Computed values

Compound, Symmetry, Case, Functional, Remark, Result, lab value
orthorhombic silver sulphide (Ag₂S), Cmcm, +1.5% uniaxial strain parallel to [100], MACE-MPA-0+D3(BJ) (machine-learned potential), doubtful: it relaxed to a cell whose proportions differ from the given one's by over 8%, cell volume per atom 19.1 Å^3/atom, unstrained Ag2S (P21/c): volume = 18.90 Å³/atom (diffraction)
monoclinic Ni₃PdSi₄, Pm, -, GFN1-xTB (tight binding), doubtful: it relaxed to a cell whose proportions differ from the given one's by over 8%, incompressibility 101 GPa, -
tetragonal Eu₂Ge₂Li, P4/mbm, -, PBE+U, -, maximum local spin moment 6.750 μB, -
Ge₂S₃Se₅Sn₂, -, "2D slab, in-plane strain: +1.2%, biaxial", HSE06@PBE, doubtful, ionization potential 6.56 eV, -
rhombohedral BiSb₃Te₆, R3̄m, -, PBE+D3, doubtful: it includes the strain energy of another functional's geometry, heat of formation -0.15 eV atom⁻¹, -
MgGd2Ge2, P4/mbm, -, LDA (VWN), -, magnetic moment 2.82 Bohr magnetons per atom, -
tetragonal Al₂BiO₆Y, I4̄2m, -, MACE-MPA-0+D3(BJ) (machine-learned potential), without LO-TO splitting, highest optical phonon frequency at Γ 760 cm^-1, -
AlB3N4, Imm2, -, PBE+D3(BJ), -, a-axis length 2.640 angstrom; unit cell dimension b 12.67 angstrom; unit-cell edge length c 4.707 angstrom; crystallographic density Dx 2.434 g/cm3; average nearest-neighbor distance ⟨dNN⟩ 1.500 angstrom; d_min(Al–first shell) 1.661 angstrom, -
MoTe₄W, -, 2D slab, optB88-vdW, -, CBM depth below vacuum 3.33 eV, -
tetragonal NaPb₃, P4/mmm, -2.25% biaxial strain parallel to (110), SevenNet-0 (machine-learned potential), doubtful, E_strain 3.792 meV/atom; mean biaxial stress (tension positive) -0.888 GPa, -
monoclinic S₄TiZr, P2₁/m, -, PBEsol, -, crystallographic density Dx 4.045 g/cm3; average nearest-neighbor distance ⟨dNN⟩ 2.466 angstrom; a-axis length 6.404 angstrom; unit cell dimension b 3.655 angstrom; unit-cell edge length c 9.869 angstrom; conventional-cell β 108.2 °, -
bridgmanite (MgSiO3), Pnma, -, PBEsol, -, average electron effective mass 0.43 m_0, -
hexagonal cadmium sulphide (CdS), P6̄m2, -, rSCAN, -, N(E) within ~0.4 eV of EF 0.105 states/eV per atom, -
monoclinic As₂In₇P₅, C2, "C2 configuration, 43% heteroatomic pairs", PBE, doubtful: it includes the strain energy of another functional's geometry, heat of formation -0.25 eV atom⁻¹, -
orthorhombic CN₂Ta₃, Amm2, +0.5% biaxial strain parallel to (010), PBEsol, "doubtful: the average over energy may be far from the value at the Fermi level itself, and can even change the other way", N(E) within ~0.2 eV of EF 0.219 states/eV per atom, -
ScAgTi2O6, I-42m, -, r²SCAN, -, a-axis length 5.268 angstrom; unit-cell edge length c 7.797 angstrom; crystallographic density Dx 5.288 g/cm3; average nearest-neighbor distance ⟨dNN⟩ 2.034 angstrom, -
tetragonal HfKLaO₆Zr, I4̄, -, r²SCAN, -, crystallographic density Dx 6.589 g/cm3; average nearest-neighbor distance ⟨dNN⟩ 2.184 angstrom; a-axis length 5.725 angstrom; unit-cell edge length c 8.362 angstrom; average of the 8 shortest interatomic distances from the K site 2.812 angstrom, -
hcp Pd, P63/mmc, at 6 GPa, LDA, -, N(E) within ~0.2 eV of EF 2.125 states/eV per atom; average electron speed at the Fermi level 2.504 10⁵ m/s, -
orthorhombic Ge₂MoSi₂W, Amm2, -0.5% biaxial strain parallel to (001), PBE, -, maximum first-shell Mo–neighbour separation r_max 2.754 angstrom; lattice strain perpendicular to the (001) planes 0.218 %, -
trigonal GaIn₃SSe₃, P3m1, +0.75% biaxial strain parallel to (0001), HSE06@PBE, -, theoretical band-gap energy 0.96 eV, -
rhombohedral CHfN₄Zr₄, R3m, -, optB86b-vdW, -, N(E) within ~0.2 eV of EF 0.317 states/eV per atom, -
hexagonal tungsten disulphide (WS₂), P6₃/mmc, sheared by +4.5% between the [112̄0] and [0001] axes, HSE06@PBE, -, theoretical band-gap energy 1.33 eV, "unstrained WS2 (P63/mmc): band gap = 1.35 eV (indirect, bulk)"
tetragonal CoMn₂Ni, P4/mmm, sheared by +3.6% between the [100] and [001] axes, LDA, -, N(E) within ~0.2 eV of EF 0.986 states/eV per atom; average electron speed at the Fermi level 2.450 10⁵ m/s; spin polarisation of the electronic states near the Fermi level 32.81 %; maximum local spin moment 3.135 μB, -
tetragonal Ge₂SrZn₂, I4/mmm, at 1.5 GPa, PBEsol, -, cell volume per atom 19.5 Å^3/atom, -